monoclinic C11H7N (P21, No. 4), pressurized to 1.5 GPa by rVV10 (remark: doubtful: the cell isn't fully relaxed) => volume 9.0 Å³ per atom [lab value: C11H7N (P21) at ambient pressure: volume 10.20 Å³/atom (100 K, diffraction)]
tetragonal Pd4MnNi4 (I4/mmm, No. 139) by SevenNet-0 (machine-learned potential) => energy of formation -0.01 eV per atom
monoclinic Ta2V4FeIr (Pm, No. 6) by DFT-r2SCAN => shortest distance from Ir to its first shell of neighbours 2.681 Å, longest distance from Ir to its first shell of neighbours 2.779 Å
triclinic NaSeO4 (P-1, No. 2) by MACE-MPA-0+D3(BJ) (machine-learned potential) => bulk modulus 34 GPa
trigonal Ir2CoPdSi2 (P3m1, No. 156) by DFT-r2SCAN => volume 13.2 Å³ per atom
BaTi2AlO6 (Cm), -1% uniaxial strain along [001] by MACE-MPA-0 (machine-learned potential) => volume 11.4 Å³ per atom
trigonal ScGaSi2 (P-3m1, No. 164) by SevenNet-l3i5 (machine-learned potential) => bulk modulus 83 GPa
trigonal Hf3Ta2VN6 (P3m1, No. 156) by TM (remark: doubtful: it includes the strain energy of another functional's geometry) => energy of formation -1.45 eV per atom
rhombohedral Sr3Sb2O8 (R-3m, No. 166), ε_biax = -2% in the (0001) plane by DFT-HSE06 => calculated band gap 4.46 eV
rhombohedral CsKIn2F6 (R3, No. 146), ε_biax = +2.4% in the (10-10) plane by DFT-PBEsol (remark: doubtful) => mean electron mass 0.64 electron masses
tetragonal RbLiHgTe2 (I-4m2, No. 119), at the lattice parameters of CsLiHgTe2 by DFT (LDA) => elastic constant C33 30.29 GPa, elastic constant C44 6.45 GPa, Poisson's ratio (Hill average) 0.286, longitudinal speed of sound in a polycrystal 2.336 km/s, transverse speed of sound in a polycrystal 1.278 km/s, elastic Debye temperature 135.3 K
monoclinic ZrTa5B6 (C2/m, No. 12), ε_biax = +2% in the (001) plane by DFT-r2SCAN => lattice constant a 11.09 Å, lattice constant b 3.340 Å, lattice constant c 9.244 Å, density 11.49 g/cm³, mean distance to the nearest neighbour 2.299 Å, shortest distance from Ta to its first shell of neighbours 2.264 Å
monoclinic Pd3TiTeSe7 (Cm, No. 8), at the lattice parameters of Pt3TiTeSe7 by DFT (LDA) => density of states within about 0.4 eV of the Fermi level 0.392 states/eV per atom
monoclinic La2C2N4ClF (Pm, No. 6) by DFT-r2SCAN => volume 15.3 Å³ per atom
tetragonal YHfPt2 (P4/mmm, No. 123) by DFT-PBEsol => energy of formation -1.09 eV per atom
SrAsH (R3m), +0.75% biaxial strain in the (0001) plane by r2SCAN+rVV10 => volume 22.3 Å³ per atom